## intermetallic FeSn$_{4}$ (space group P4/mmm)
r2SCAN results
mean atomic volume: 24.2 Å^3/atom

## Y2ReAl3 (space group P63/mmc)
r2SCAN results
mean atomic volume: 19.5 Å^3/atom

## Sr4Ta2O9 (space group P-3c1)
r2SCAN results
mean atomic volume: 15.3 Å^3/atom

## yttrium iridium oxide (Y$_{5}$Ir$_{2}$O$_{12}$) (space group C2/m)
r2SCAN results
mean atomic volume: 13.2 Å^3/atom

## intermetallic Sc$_{3}$MgIn$_{4}$ (space group I4/mmm)
r2SCAN results
mean atomic volume: 22.1 Å^3/atom

## BiSbTe2S (space group R3m)
r2SCAN results
mean atomic volume: 32.2 Å^3/atom

## B$_{2}$Ba$_{3}$N$_{4}$ (space group P2$_{1}$2$_{1}$2$_{1}$)
r2SCAN results
mean atomic volume: 19.4 Å^3/atom
expt.: volume 19.25 Å³/atom (diffraction)

## Au2S3 (space group C2)
r²SCAN+rVV10 results
mean atomic volume: 25.3 Å^3/atom

## hafnium gallium germanide (Hf$_{4}$GaGe) (space group I422)
r2SCAN results
mean atomic volume: 19.3 Å^3/atom

## 2H-MoS$_{2}$ (space group P6$_{3}$/mmc)
r²SCAN+rVV10 results
mean atomic volume: 18.2 Å^3/atom
expt.: volume 17.73 Å³/atom (diffraction)

## magnesium zinc nitride (MgZn$_{2}$N$_{2}$) (space group P$\bar{3}$m1)
rev-vdW-DF2 results
mean atomic volume: 11.0 Å^3/atom

## Cu$_{3}$SSe$_{3}$Ta (space group R3m)
r²SCAN+D4 results
mean atomic volume: 21.8 Å^3/atom

## copper gold ruthenium oxide (CuAu$_{2}$RuO$_{4}$) (space group P2/m)
r²SCAN+U results
mean atomic volume: 12.6 Å^3/atom

## HO$_{4}$RbSe (space group P2$_{1}$2$_{1}$2$_{1}$)
r²SCAN+rVV10 results
mean atomic volume: 15.4 Å^3/atom
expt.: HO4RbSe (P1): volume 16.14 Å³/atom (diffraction)

## intermetallic CaCuIn$_{5}$ (space group P4/mmm)
r2SCAN results
mean atomic volume: 23.6 Å^3/atom

## Mn24Fe5 (space group Fmm2)
r2SCAN results
mean atomic volume: 13.7 Å^3/atom

## yttrium telluride (Y$_{3}$Te$_{4}$) (space group R3m)
vdW-DF-cx results
mean atomic volume: 32.1 Å^3/atom

## Ba5Bi3O11 (space group Amm2)
r2SCAN results
mean atomic volume: 18.5 Å^3/atom

## Cu$_{2}$GeS$_{2}$Te$_{2}$Zn (space group P1)
HSE06 results
mean atomic volume: 22.9 Å^3/atom

## Mg3Zr3N (space group Fd-3m)
r2SCAN results
mean atomic volume: 18.7 Å^3/atom

## intermetallic V$_{3}$Ni$_{7}$ (space group C2/m)
r2SCAN results
mean atomic volume: 11.1 Å^3/atom

## ClSSr (space group C2/m)
r²SCAN+U results
mean atomic volume: 44.5 Å^3/atom

## intermetallic Ca$_{3}$La (space group R$\bar{3}$m), spin-unpolarized
r2SCAN results
mean atomic volume: 41.5 Å^3/atom

## lithium bismuth oxide (LiBiO$_{3}$) (space group Pccn)
r²SCANh results
mean atomic volume: 11.6 Å^3/atom

## wolframite InO$_{4}$Ta
r2SCAN results
mean atomic volume: 12.1 Å^3/atom
expt.: volume 11.98 Å³/atom (diffraction)

## barium tungsten oxide (Ba$_{3}$W$_{2}$O$_{9}$) (space group R$\bar{3}$c)
r2SCAN results
mean atomic volume: 14.9 Å^3/atom
expt.: volume 14.77 Å³/atom (diffraction)

## TaPt2 (space group Immm)
r2SCAN results
mean atomic volume: 15.8 Å^3/atom
expt.: TaPt2 (Cmcm): volume 15.90 Å³/atom (diffraction)

## ordered Hf$_{0.5}$Zr$_{1.5}$N (space group Amm2)
r2SCAN results
mean atomic volume: 15.9 Å^3/atom

## O$_{6}$Si$_{2}$Ti (space group C2)
r2SCAN results
mean atomic volume: 14.2 Å^3/atom

## Cd$_{2}$FeO$_{6}$Sb (space group P2$_{1}$/c)
r2SCAN results
mean atomic volume: 11.5 Å^3/atom

## GeIn$_{2}$Te$_{6}$ (space group C2/c)
r²SCAN+rVV10 results
mean atomic volume: 37.6 Å^3/atom

## calcium iridium phosphide (CaIr$_{2}$P$_{2}$) (space group P3$_{2}$21)
r2SCAN results
mean atomic volume: 17.8 Å^3/atom
expt.: volume 17.74 Å³/atom (diffraction)